HSE run on ordered Ga0.6Al0.4P0.8Sb0.2 in #160, biaxial ε∥ = -1.5%, (11-20) plane finished: onset of strong absorption (10 per μm) = 3.042 eV, reflectance at 589 nm = 28.35 %, refractive index at 589 nm = 3.278, extinction coefficient at 589 nm = 0.020, refractive index at 193 nm = 1.845, extinction coefficient at 193 nm = 3.002
MACE-MPA-0 (machine-learned potential) run on AcInOSe2 in #129 (remark: without LO-TO splitting) finished: highest zone-center phonon = 432 cm⁻¹
HISS run on Ti3Te4 in R-3 finished: volume = 27.9 Å³ per atom
vdW-DF2 run on AuCl3 in #14, at 8 gigapascals finished: volume = 21.9 Å³ per atom; vs observed: AuCl3 (P21/c) at ambient pressure: volume = 26.81 Å³/atom (diffraction)
TPSS run on SrLaGaO4 in #107, at the lattice parameters of SrLaAlO4 finished: electron effective mass = 0.61 electron masses
HSE run on ordered Au2Sn0.5Ge0.5Sb in #65 finished: density of states within about 0.4 eV of the Fermi level = 0.381 states/eV per atom
OFR2 run on Mg3Lu4Ga in #123 finished: density of states within about 0.2 eV of the Fermi level = 0.789 states/eV per atom
r²SCAN run on MgZn2Cl6 in #12, biaxial ε∥ = -1.5%, (001) plane (remark: doubtful) finished: hole mass (harmonic mean over directions) = 1.117 m_e
SCAN+rVV10 run on Pb4CdS3Se2 in #160, biaxially strained by +1.5% in the (11-20) plane, cell otherwise fixed finished: calculated band gap = 0.89 eV
GGA-PBEsol run on A15 Ta3Sn, at 6 gigapascals finished: density of states within about 0.2 eV of the Fermi level = 1.147 states/eV per atom
r²SCAN run on SrCa3Po4 in Pm-3m finished: elastic constant C44 = 16.57 GPa, Poisson's ratio (Hill average) = 0.236, longitudinal speed of sound in a polycrystal = 3.267 km/s, transverse speed of sound in a polycrystal = 1.920 km/s, elastic Debye temperature = 191.1 K
r²SCAN run on CuPd5 in #155 finished: calculated band gap = 0.00 eV
DD-RSH-CAM run on TeOCl4 in #87 finished: calculated smallest direct gap = 3.220 eV
GGA-PBEsol run on ordered SnSe0.75Te0.25 in #65, biaxial ε∥ = -1.2%, (010) plane finished: energy relative to the unstrained cell = 3.956 meV/atom, mean in-plane stress, positive in tension = -1.956 GPa
SevenNet-l3i5+D3(BJ) (machine-learned potential) run on Al3BAs4 in Cm, on the lattice of Ga3BAs4 finished: bulk modulus = 70 GPa
MS1 run on TaMnNi5Rh in Pmmm, -1.6% uniaxial strain along [010] finished: volume = 11.9 Å³ per atom
GGA-PBEsol run on Ba2CaRuSe6 in #87 finished: density of states within about 0.2 eV of the Fermi level = 0.751 states/eV per atom, spin polarisation near the Fermi level = -11.36 %, largest spin moment on one atom = 0.159 μB
r²SCAN run on WTi2IrO8 in #35, -0.75% axial strain in the [001] direction finished: volume = 10.8 Å³ per atom
HSE06+D3 run on C12H10N2Te2 in P1 finished: calculated band gap = 2.52 eV
SOGGA run on Ta3V3In2 in #107 finished: volume = 16.6 Å³ per atom
HSE run on Rh5Al3 in #65, biaxial ε∥ = +1%, (010) plane finished: calculated band gap = 0.00 eV
GGA-PBEsol run on Ge2MnSe4 in C2/m, spins up-up-down (remark: doubtful) finished: energy relative to the parallel start = 12.59 meV per Mn atom
LDA run on GdKS2 in #166 finished: magnetic moment = 1.75 μB per atom
r2SCAN-L run on MoNi7 in #225 (remark: doubtful: it includes the strain energy of another functional's geometry) finished: formation energy = 0.05 eV per atom